Simulation summary

crystal; space group; system; observed; theory; remark; result
CaLa2AlO; P4/mmm, tetragonal; -; -; SevenNet-0 (machine-learned potential); -; atomic volume 24.4 Å^3/atom
half-Heusler LiAlGe; -; -; -; LDA; -; bulk modulus 64 GPa
TiMo3C2N2; I4/mmm; -; -; r2SCAN-L; doubtful: it includes the strain energy of another functional's geometry; enthalpy of formation -0.44 eV atom⁻¹
NbMoGe4; C2/m, monoclinic; -; -; LDA; -; density of states within about 0.2 eV of the Fermi energy 0.323 states/eV per atom
Li2PtO3; C2/m; -; -; r2SCAN; doubtful: two programs disagree under PBEsol; hole effective mass (harmonic mean over directions) 2.182 m_0
HfOsP; P-62m, hexagonal; -; -; r2SCAN; -; enthalpy of formation -0.95 eV atom⁻¹
WGe2; I4/mmm, tetragonal; +1.5% uniaxial strain along [100]; -; BEEF-vdW; -; lowest ω_opt(Γ) (< 0 if imaginary) 160.3 cm-1
Mg4ZnCd3Ga4; P-43m; -; -; r2SCAN+SOC; -; atomic volume 21.3 Å^3/atom
CaHfO3; R-3, rhombohedral; -; -; HSE06; -; calculated E_g 6.67 eV
Ba4SbP; P4/mmm; on the lattice of Ba4AsP; -; PBEsol; -; "density of states within about 0.2 eV of the Fermi energy 0.677 states/eV per atom; polarization-averaged intraband plasma energy 2.303 eV; intraband plasma frequency ω_p (E ∥ ab) 2.304 eV; ω_p ∥ c 2.301 eV; ρ × λ (directional average) 33.24 10⁻¹⁶ Ω m²; in-plane ρλ product 31.57 10⁻¹⁶ Ω m²"
La2MnO4; I4/mmm, tetragonal; -; -; PBEsol; not the ground state; "density of states within about 0.2 eV of the Fermi energy 0.404 states/eV per atom; spin polarization P close to the Fermi level -61.15 %; G_Hill 58.72 GPa; aggregate Young's modulus Y (VRH) 152.3 GPa; elastic modulus C11 201.8 GPa; elastic modulus C12 68.58 GPa"
Cs4BiAsSb4; Fmm2, orthorhombic; on the lattice of Fr4BiAsSb4; -; TPSSh; -; calculated lowest direct bandgap 0.913 eV
Cd2Hg2ZnSe5; Cm, monoclinic; +0.75% biaxial strain in the (001) plane; -; r2SCAN; -; "cell length a 14.29 Å; b lattice parameter 4.304 Å; c-axis length 10.48 Å; theoretical density 6.462 g/cm^3; average nearest-neighbor distance 2.584 Å; shortest Cd nearest-neighbour distance 2.649 Å"
Mg3HgO4; Pmmm; -; -; BLYP+D3; -; average electron effective mass 0.23 m_0
SBr; Aea2, orthorhombic; at 6 GPa; -; rVV10; -; calculated lowest direct bandgap 1.480 eV
moganite (SiO2); -; +1.5% biaxial strain in the (010) plane; unstrained SiO2 (P42/mnm): optical gap 8.75 eV (single crystal, 290 K, optical absorption threshold); r2SCAN+D3(BJ)-ATM; -; calculated lowest direct bandgap 6.729 eV
IrIn2; I4/mcm, tetragonal; -; -; HSE06; doubtful; density of states within about 0.2 eV of the Fermi energy 0.475 states/eV per atom
KRbAg2O4; Amm2, orthorhombic; at 2.5 GPa; -; HSE06; -; calculated E_g 2.45 eV
RbKNaTiOF5; Imm2, orthorhombic; -; -; SevenNet-l3i5+D3(BJ) (machine-learned potential); -; enthalpy of formation -3.14 eV atom⁻¹
WCo2Ni; P4/mmm, tetragonal; -; -; r2SCAN; -; mean magnitude of the group velocity on the Fermi surface 2.455 10⁵ m/s
Ca2Cu4Te3Se; Cm, monoclinic; at 6 GPa; -; PBEsol; without LO-TO splitting; highest phonon wavenumber at q = 0 (without LO–TO splitting) 237 cm-1
Ba3Bi2O8; R-3m, rhombohedral; -; -; r2SCAN; -; "theoretical density 6.586 g/cm^3; average nearest-neighbor distance 2.131 Å; cell length a 6.214 Å; c-axis length 21.66 Å; mean bond length between the Bi site and its 4 nearest neighbours 1.993 Å"
Hg3Zn2Te5; I-4m2, tetragonal; -; -; Stillinger-Weber (force field); -; "G_Hill 16.18 GPa; aggregate Young's modulus Y (VRH) 43.47 GPa; elastic modulus C11 73.96 GPa; elastic modulus C12 30.03 GPa; elastic modulus C13 36.69 GPa; elastic modulus C33 61.97 GPa"
Mg4ZnO5; Immm, orthorhombic; at 8 GPa; -; B3LYP; -; calculated E_g 5.93 eV